4H-SnS2 (space group P63mc), sheet, 1 layer / HSE06@PBE / ionisation energy 7.32 eV [measured: SnS2 (P-3m1): ionisation energy 6.44 eV (single crystal, 300 K, slight surface contamination, possible band bending, XPS)]
Bi1 Ca1 F1 S2 (space group P4/nmm), atomically thin sheet, 2 ML / PBE+D3(BJ) / ionisation energy 4.94 eV
Ge1 O4 Si1(001) surface (space group P2_1/c), film 4.7 angstroms in thickness / HSE06@PBE / ionisation energy 9.59 eV
Mg2 S1 Te1(010) surface (space group Cm), film 8.7 angstroms in thickness / HSE06 / ionisation energy 6.25 eV
CuPt-ordered GaAlAs2 (space group R3m), (11-20) surface, 12.2 Å film / PBE / ionisation energy 5.13 eV
B2 Fe1 Ni1(010) surface (space group P2_1/m), film 7.5 angstroms in thickness / PBEsol (remark: doubtful) / ionisation energy 5.35 eV
Al1 As2 Ga2 P1(11-20) surface (space group P3m1), film 4.0 angstroms in thickness / PBEsol+D3 / ionisation energy 5.42 eV
Br1 Hf1 N1, atomically thin sheet / PBEsol / ionisation energy 6.20 eV
beta-NaFeO2-type MgSiN2(100) surface, film 7.9 angstroms in thickness / PBE0@PBE / ionisation energy 6.11 eV
Al2O3, (100) film, about 12 Å thick, with Ga for the outermost Al / PBEsol / ionisation energy 7.18 eV
HfSn2S6 (space group C2/m), sheet, 2 layers / HSE06@PBE / ionisation energy 7.17 eV
C2 Si1 Zr1(11-20) surface (space group P3m1), film 6.6 angstroms in thickness / PBEsol (remark: doubtful: the cells may differ in a second way, such as a distortion that only some of them made, so their differences needn't come from the stated change) / ionisation energy 3.71 eV
La1 Na1 Te2(10-10) surface (space group R-3m), film 5.3 angstroms in thickness / PBEsol / ionisation energy 4.54 eV
CdCl2 (space group R-3m), sheet, 2 layers / HSE06@PBE / ionisation energy 8.91 eV
Ge1 Se1 Sn1 Te1(11-20) surface (space group R3m), film 8.4 angstroms in thickness / r2SCAN+rVV10 / ionisation energy 4.78 eV
As3 Ga3 In2 P2(010) surface (space group Imm2), film 8.1 angstroms in thickness / PBEsol / ionisation energy 4.91 eV
Hf1 O4 Zr1(100) surface (space group Pmmn), film 7.2 angstroms in thickness / HSE06@PBE / ionisation energy 7.06 eV
Al1 In2 N3(010) surface (space group Imm2), film 15.2 angstroms in thickness / PBEsol / ionisation energy 5.17 eV
N5 Ta3, slab model of the (001) surface, ~10 Å thick, outermost Ta replaced by V / PBEsol / ionisation energy 5.54 eV
Br1 Cl1 K2(11-20) surface (space group R-3m), film 4.5 angstroms in thickness / HSE06@PBE / ionisation energy 6.76 eV
HgCdSTe (space group R3m), (11-20) surface, 6.6 Å film / PBEsol / ionisation energy 5.33 eV
WSSe (space group P-3m1), sheet, 1 layer / PBE+D3(BJ) (remark: doubtful) / ionisation energy 5.02 eV
B4 ZnO(10-10) surface, film 11.4 angstroms in thickness / PBEsol / ionisation energy 5.90 eV [measured: ionisation energy 7.82 eV ((10-10) face)]
C3 Ge1 Pb4(11-20) surface (space group P3m1), film 9.8 angstroms in thickness / PBE / ionisation energy 4.18 eV
In1 Te1 (space group P-6m2), atomically thin sheet, 1-layer-thick film / PBE+D3(BJ) / ionisation energy 5.46 eV
Mo1 S1 Se1 (space group P6_3mc), atomically thin sheet, 3 ML / PBE+D3(BJ) (remark: doubtful) / ionisation energy 3.83 eV
Pb2 S1 Se1(11-20) surface (space group R-3m), film 8.5 angstroms in thickness / PBE / ionisation energy 4.45 eV
Br1 N1 Zr1 (space group Pmmn), atomically thin sheet, 3 ML / HSE06@PBE / ionisation energy 7.04 eV
Al1 Cl1 O1 (space group Pmmn), atomically thin sheet, 1-layer-thick film / HSE06@PBE / ionisation energy 8.89 eV
Mo2 S3 Te3 W1, atomically thin sheet / r2SCAN (remark: doubtful) / ionisation energy 5.97 eV
Al2 Ga1 In1 N4(100) surface (space group I-4), film 6.9 angstroms in thickness / PBE / ionisation energy 4.77 eV
In1 N4 Sc3(010) surface (space group C2/m), film 6.5 angstroms in thickness / optB88-vdW / ionisation energy 4.16 eV